First-principles data

Ca3SiO (Imma) / HISS / calculated largest energy gap near the Fermi level: 0.764 eV / calculated HOMO-LUMO gap: 0.764 eV; vs experiment: band gap = 0.87 eV (powder, diffuse reflectance)
SnGe₂Si₁₃ (Cm), Si_Ge⁰ (next to 1 Ge, 2 Si and 1 Sn), 32 atoms per supercell / HSE06 / calculated largest energy gap near the Fermi level: 0.724 eV / calculated HOMO-LUMO gap: 0.724 eV
caesium nitrite (CsNO₂) (P3₁21), Ge_N, 16.7% Ge-doped / PBEsol (remark: doubtful) / calculated largest energy gap near the Fermi level: 0.900 eV
Zn₃Cd₄S₅Te₂ (R3m), Te_Cd⁰ (site 2 of 4), 42 atoms per supercell / HSE06 / calculated largest energy gap near the Fermi level: 0.646 eV / calculated HOMO-LUMO gap: 0.646 eV
wurtzite CdTe (P63mc) / HSE06 / calculated largest energy gap near the Fermi level: 1.620 eV / calculated HOMO-LUMO gap: 1.620 eV; vs experiment: CdTe (P63mc): band gap = 1.47 eV (film, UV-Vis absorption)
BiTaO4 (P-1), Si substituting for O (site 8 of 8), 1 in 16 / HSE06 / calculated largest energy gap near the Fermi level: 1.627 eV / calculated HOMO-LUMO gap: 1.627 eV; vs experiment: undoped BiTaO4 (P-1): band gap = 3.06 eV (powder, UV-vis diffuse reflectance)
Y2Sc3AlN6 (Pm) / DD-RSH-CAM / calculated largest energy gap near the Fermi level: 1.232 eV / calculated HOMO-LUMO gap: 1.232 eV
InRb₃I₄ (Cmmm), Tl_Rb (site 1 of 2), 1 out of 12 / HSE06 / calculated largest energy gap near the Fermi level: 3.613 eV / calculated HOMO-LUMO gap: 3.613 eV
AlScN₂ (P2/m), Zn_Al (site 1 of 3), 1 out of 8 / r2SCAN+SOC / calculated largest energy gap near the Fermi level: 1.319 eV / calculated HOMO-LUMO gap: 0.000 eV
chalcopyrite CdGeAs2 (I-42d), Cu substituting for Cd, 12.5% Cu / HSE06 / calculated largest energy gap near the Fermi level: 0.434 eV / calculated HOMO-LUMO gap: 0.000 eV; vs experiment: undoped CdGeAs2 (I-42d): band gap = 0.52 eV (298 K)
Na3TeH (P63/mmc), As substituting for Te, 1 in 6 / HSE06 / calculated largest energy gap near the Fermi level: 2.165 eV / calculated HOMO-LUMO gap: 0.451 eV / total spin magnetic moment of the cell: 1 μ_B / largest local magnetic moment (spin contribution): 0.330 μ_B
SnGeBi4Te8, Sb substituting for Bi (site 1 of 2) in a sheet, 12.5% Sb / N12-SX / calculated largest energy gap near the Fermi level: 1.022 eV / calculated HOMO-LUMO gap: 1.022 eV
Ga₂Zn₃Ge₃N₈ (P4̄), V_Ga⁰ (site 2 of 2), 32 atoms per supercell / HSE06 / calculated largest energy gap near the Fermi level: 1.175 eV / calculated HOMO-LUMO gap: 0.086 eV / total spin magnetic moment of the cell: 3 μ_B / largest local magnetic moment (spin contribution): 0.499 μ_B
AlBAs2 (P1), neutral Al-on-B antisite (site 1 of 3), 24-atom cell / HSE06 / calculated largest energy gap near the Fermi level: 1.281 eV / calculated HOMO-LUMO gap: 1.281 eV
Cd₃PbSe₂Te₂ (Pm) / RS-DDH / calculated largest energy gap near the Fermi level: 1.763 eV / calculated HOMO-LUMO gap: 1.763 eV
lithium manganese dioxide (LiMnO₂) (Fddd), Ag_Li, 1 out of 8 / r2SCAN+rVV10 / calculated largest energy gap near the Fermi level: 0.664 eV / calculated HOMO-LUMO gap: 0.664 eV